First-principles data

L12 Cu3Au [Pm-3m] was studied in revPBE, where its D(E) averaged from about 0.2 eV below to about 0.2 eV above E_F equals 0.295 states/eV per atom and its average electron speed at the Fermi level equals 8.547 10⁵ m/s. Within MACE-MPA-0 (machine-learned potential), TaSbSe5 [I4mm, #107] (remark: without LO-TO splitting) is found to have an ω_max(Γ) of 253 1/cm. MnFe3 [P2/m, #10] was studied in DFT (PBE), where its formation energy from the elements equals 0.1 eV/atom. In the lab, CsCl (Pm-3m) shows a band gap of 8.1 eV. Within GW (G₀W₀@PBE), alpha-cesium chloride [Pm-3m, #221] is found to have a calculated smallest valence-to-conduction band gap at the same k-point of 7.482 eV. CoNiO3 [R-3, #148] was studied in PBE+U, where its lattice constant a equals 4.913 angstrom and its unit-cell edge length c equals 13.56 angstrom. BiSbPI [P3m1, #156] was studied in PBE+D3(BJ), where its formation energy from the elements equals -0.1 eV/atom. Within PET-MAD-S 1.6+D3(BJ) (machine-learned potential), HfPtS4 [P2/m, #10] is found to have a V/N of 21 Å^3/atom. Ga2AlAs3 [C222_1, #20] was studied in SevenNet-0 (machine-learned potential), where its V/N equals 24 Å^3/atom. B2NSb [P3m1, #156] was studied in revTPSS, where its formation energy from the elements equals 0.8 eV/atom. A two-dimensional crystal of NbSe2 (niobium diselenide) (biaxially strained in plane by -1.2%) was studied in DFT (PBE), where its calculated bandgap equals 0.0 eV. Within r2SCAN meta-GGA, SnSi6C3 [Cm, #8] (shear strain of +3.6% between the [100] and [010] directions) is found to have a D(E) averaged from about 0.2 eV below to about 0.2 eV above E_F of 0.199 states/eV per atom, an energy difference ΔE with respect to the unstrained lattice of 3.618 meV per atom and a tangential stress of 2.303 GPa. ordered Mg0.5Zn0.5O [Cm, #8] was studied in DFT-LDA, where its V/N equals 12 Å^3/atom. HfVO4 [P-4m2, #115] was studied in DFT (PBE) (remark: doubtful), where its average nearest-neighbor distance equals 1.981 angstrom. In the lab, unstrained LaAlO3 (R-3c) shows a band gap of 5.6 eV (single crystal, optical measurement). Within HSE03, cubic lanthanum aluminate (-1% (111) biaxial strain) is found to have a calculated bandgap of 4.6 eV. Within DFT (PBE), CaZnSSe [P3m1, #156] is found to have an orientationally averaged effective hole mass (harmonic average) of 0.537 m₀. SnHg2Se2Te [P3m1, #156] was studied in DFT-LDA, where its V/N equals 25 Å^3/atom. ordered Ga0.5Al0.5N [P3m1, #156] (-0.5% (0001) biaxial strain) was studied in PET-MAD-S 1.6 (machine-learned potential), where its V/N equals 11 Å^3/atom. BaSrTi2O6 [Amm2] (-3% uniaxial strain along [001]) was studied in DFT (PBEsol), where its longest O–neighbour distance in the first coordination sphere equals 2.023 angstrom and its mean ε_trans equals 0.567 %. In3V2As3 [R32, #155] was studied in DFT-LDA, where its net spin moment equals 0.5 μ_B/atom. As measured, CdSnO3 (Pnma) has an optical gap of 3.0 eV (at an unstated temperature). Within PBE0@PBE, CdSnO3 (cadmium metastannate) [R32, #155] is found to have a calculated bandgap of 2.6 eV. Within r2SCAN meta-GGA, ScTaO4 (scandium tantalate) [P-4m2, #115] is found to have a V/N of 11 Å^3/atom. InB5N5Sb [P3m1] was studied in optB88-vdW, where its formation energy from the elements equals -0.4 eV/atom. Within DFT (PBE), Hf2TiO6 [I4/mmm, #139] (at 4 GPa) (remark: doubtful) is found to have an electron effective mass of 1.48 m₀. Within WC, BaSnTi2O6 [P4mm] (remark: doubtful: it includes the strain energy of another functional's geometry) is found to have a formation energy from the elements of -2.9 eV/atom.